tetragonal calcium scandium niobium oxide (Ca2ScNbO6) in P4/mmm / GGA-PBE / enthalpy of formation -3.00 eV atom⁻¹
monoclinic Ga2InBN4 in Cm / MACE-MPA-0 (machine-learned potential) / enthalpy of formation -0.20 eV atom⁻¹
orthorhombic tantalum niobium nitride (TaNbN2) in Imm2, ordered, space group Imm2, 58% unlike pairs / GGA-PBE / enthalpy of formation -1.17 eV atom⁻¹
tetragonal copper zirconium tungsten oxide (CuZrWO6) in P42nm / GGA-PBEsol / enthalpy of formation -2.21 eV atom⁻¹
SmPd2Ga2 in I4/mmm / SevenNet-0 (machine-learned potential) / enthalpy of formation -0.78 eV atom⁻¹
kesterite-type Cu2ZnSnS4 / PET-OMat-S (machine-learned potential) / enthalpy of formation -0.47 eV atom⁻¹; vs measured: formation enthalpy = -467.6 kJ/mol
orthorhombic GeSc2SeTe3 in Imm2 / DFT-LDA (remark: doubtful: it includes the strain energy of another functional's geometry) / enthalpy of formation -0.90 eV atom⁻¹
monoclinic GeSi3C6 in Cm / GGA-PBE / enthalpy of formation 0.51 eV atom⁻¹